Simulation summary

[r²SCAN+D3(BJ)-ATM] O1 Zn1, uniaxial [1-100] strain of -1.6%: average volume per atom = 11.7 Å^3/atom; vs observed: unstrained O1 Zn1 (P63mc): volume 11.90 Å³/atom (293 K, diffraction)
[GGA-PBEsol] Ge1 N8 Si2 Sn3 in C2, (001) in-plane biaxial strain of +1.5%: average volume per atom = 12.6 Å^3/atom
[r²SCAN] Al1 Nb3 Pt1 Ta3 in R3: average volume per atom = 17.3 Å^3/atom
[GGA-PBEsol] Bi2 Ge1 Te4 in I-4m2: average volume per atom = 33.6 Å^3/atom; vs observed: Bi2 Ge1 Te4 (R-3m): volume 29.61 Å³/atom (diffraction)
[PET-MAD-S 1.6 (machine-learned potential)] Cu2 Ge1 Se4 Zn1 in I-4, uniaxial [110] strain of -2%: average volume per atom = 21.7 Å^3/atom; vs observed: unstrained Cu2 Ge1 Se4 Zn1 (I-42m): volume 21.73 Å³/atom (diffraction)
[Stillinger-Weber (force field)] Cd1 Hg1 S2 in P3m1, (10-10) in-plane biaxial strain of +0.8%: average volume per atom = 25.2 Å^3/atom
[LDA] N3 Ta1 W2 in P-6m2: average volume per atom = 10.1 Å^3/atom
[PET-OMat-S+D3(BJ) (machine-learned potential)] elpasolite Cs2AgInCl6: average volume per atom = 29.0 Å^3/atom; vs observed: volume 28.68 Å³/atom (213 K, diffraction)
[r²SCAN] Al2 O6 Sr1 Zr1 in I-42m: average volume per atom = 10.1 Å^3/atom
[GGA-PBEsol] Ga8P3NAs4 in R3m, +0.75% biaxial strain in the (0001) plane: average volume per atom = 20.3 Å^3/atom
[GGA-PBEsol] La2 Ni1 O6 Si1 in P4/mmm: average volume per atom = 10.8 Å^3/atom
[GGA-PBEsol] VWO5 in I4mm: average volume per atom = 16.5 Å^3/atom